Al<sub>2</sub>GeZr (I4/mmm, #139) was studied in PBEsol, where its E<sub>form</sub> equals -0.51 eV per atom.
Within r²SCAN, MnNi4Al3 (Im-3m) is found to have a shear modulus of 88 GPa and an elastic modulus (E) of 225 GPa.
Within HSE06, B<sub>3</sub>BiCd<sub>4</sub>O<sub>10</sub> (Cm, #8) is found to have a calculated energy gap of 3.56 eV.
The (1 0 0) facet of B19 MoRh (slab: large) was studied in the study of adsorption in BEEF-vdW (on RPBE's structures), where its standard deviation of the nitrogen adsorption energy over the BEEF-vdW ensemble equals 0.23 eV, its standard deviation of the oxygen adsorption energy over the BEEF-vdW ensemble equals 0.20 eV and its BEEF-vdW ensemble uncertainty in the adsorption energy difference between N and O equals 0.21 eV.
The (3 1 -1) facet of NiSi<sub>2</sub>Ti<sub>2</sub> (C2/m, #12) (spin-restricted) was studied in r²SCAN, where its surface formation energy equals 2.09 J m-2.
Within r2SCAN+rVV10, the (1 1 0) facet of HgIn<sub>4</sub>Te<sub>3</sub> (P-43m, #215) is found to have a valence band maximum below the vacuum level of 4.58 eV.
Ti6Al2C (Fm-3m) was studied in OFR2, where its volume per atom equals 15.6 Å³/atom.
La<sub>2</sub>Se<sub>4</sub>Sr (I-42d, #122) was studied in r2SCAN+rVV10, where its shear modulus equals 34 GPa and its elastic modulus (E) equals 87 GPa.
Within G0W0 with spin-orbit coupling, N<sub>11</sub>Si<sub>6</sub>Y<sub>3</sub> (P4bm, #100) is found to have a calculated energy gap of 4.80 eV.
monoclinic hafnium oxide was studied in derived from HSE06, and from the study of doping limits (r2SCAN, against HSE06's band edges), where its Fermi energy range ΔE<sub>F</sub> between the two doping limits equals 4.91 eV.
Within HSE06, Al<sub>2</sub>Te<sub>6</sub>Zn<sub>3</sub> (C2, #5) is found to have a calculated min. direct gap of 2.32 eV and a calculated SOC-corrected band gap of 2.04 eV.
Within r²SCAN, the (10-12) facet of Ag<sub>2</sub>Ba (P6/mmm, #191) is found to have a work function φ of 2.67 eV.
Within r²SCAN, LiEuCu2Ge2 (P-3m1) is found to have a magnetic moment of 0.00 Bohr magnetons per atom.
Within r²SCAN, Ca<sub>2</sub>MnO<sub>6</sub>Ta (P-1, #2) is found to have an incompressibility of 164 GPa.
Ca<sub>2</sub>GaPd<sub>3</sub> (R-3m, #166) was studied in r²SCAN, where its shear modulus equals 37 GPa and its elastic modulus (E) equals 98 GPa.
Within RPBE, the (0 0 1) facet of B<sub>2</sub>C<sub>2</sub>Mo<sub>3</sub>Zr (Amm2, #38) (remark: on the ZrC side of (001), nearest to C and Zr) is found to have a DFT-RPBE N<sub>2</sub> dissociation barrier starting from the gas-phase molecule of 2.34 eV, an activation barrier E<sub>a</sub> for N<sub>2</sub>(ads) dissociation calculated with the RPBE functional of 2.54 eV and a transition-state energy E<sub>TS</sub> for dissociative adsorption of N<sub>2</sub> with the RPBE functional of 2.34 eV.
The (1 0 4) facet of Al<sub>5</sub>Mn<sub>3</sub> (P4/mmm, #123) was studied in r²SCAN, where its work function φ equals 4.45 eV.
Within the study of adsorption in BEEF-vdW (on RPBE's structures), the (1 0 0) facet of MoZn<sub>7</sub> (Fm-3m, #225) (slab: large) is found to have a standard deviation of the hydrogen adsorption energy over the BEEF-vdW ensemble of 0.11 eV.
Within PET-OMat, by classical dynamics at 300 K, Pr<sub>4</sub>Sn<sub>15</sub>Sr (P4/mmm, #123) (temperature: 1200) is found to have a linear thermal expansion coefficient at 300 K from molecular dynamics with a universal interatomic potential of 20.7 10⁻⁶/K.
CuHfMnS<sub>4</sub> (Imma, #74) was studied in r²SCAN (remark: the magnetic order is undecided), where its magnetic moment equals 0.00 Bohr magnetons per atom.
chalcopyrite copper indium telluride was studied in r²SCAN, where its E<sub>form</sub> equals -0.37 eV per atom. Measurements on CuInTe2 (I-42d) find a formation enthalpy of -107.1 kJ/mol.
Within r²SCAN, InAl3Sb4 (P-43m) is found to have a volume per atom of 30.8 Å³/atom.
niobium ditelluride (P-6m2, #187) was studied in rev-vdW-DF2, where its volume per atom equals 26.3 Å³/atom. When NbTe2 (C2/m) is measured, the volume is 26.20 Å³/atom (diffraction).
Within HSE06 with spin-orbit coupling where it matters, at 300 K, double perovskite strontium magnesium tungstate (I4/m, #87) is found to have an electron density-of-states effective mass (HSE06) of 3.93 mₑ.